When RuO2 (P42/mnm) is measured, the volume is 10.45 Å³/atom (diffraction). DFT-LDA predicts that ruthenium oxide (#136) has a volume of 10.1 Å³/atom. GGA-PBEsol gives Pt₆AgSb (#225) a bulk modulus of 232 GPa. AM05 predicts that ScHf₃N₄ (#221) has a density of states within about 0.2 eV of the Fermi level of 0.263 states/eV per atom. PET-OMat-S (machine-learned potential) predicts that K6O2S (P-31m) (at 3 GPa) has a volume of 27.3 Å³/atom. DFT-LDA gives In6PAs5 (C222) (remark: doubtful: it includes the strain energy of another functional's geometry) a formation energy of -0.21 eV/atom. r²SCAN gives CdSiN₂ (#122) (-0.75% isotropic strain within the (001) plane) an energy relative to the unstrained cell of 0.984 meV/atom and a mean in-plane stress, positive in tension of -1.679 GPa. MGGAC predicts that FrRbKH₃ (#12) (remark: doubtful) has an electron effective mass of 0.53 m_e. r²SCAN gives NbIrTiAl (#216) (remark: not the ground state) a density of 9.476 g/cm³, a mean distance to the nearest neighbour of 2.736 Å, a lattice constant a of 6.319 Å and a mean distance from the Ti site to its 8 nearest neighbours of 2.736 Å. GGA-PBEsol predicts that ThCr2Si2-type SrCo₂Si₂ has a volume of 15.9 Å³/atom. GGA-PBEsol gives TiTaNb (#107) a formation energy of 0.05 eV/atom. HSE predicts that ordered CdS₀.₂₅Se₀.₇₅ (#6) (+0.8% isotropic strain within the (001) plane) (remark: without LO-TO splitting) has a highest zone-center phonon of 257 cm-1. DFT-LDA predicts that titanium monosulphide (#187) ([11̄00], [0001] shear strain component = +1.5%) has a lowest optical phonon at the zone centre (negative if imaginary) of 349.5 cm⁻¹.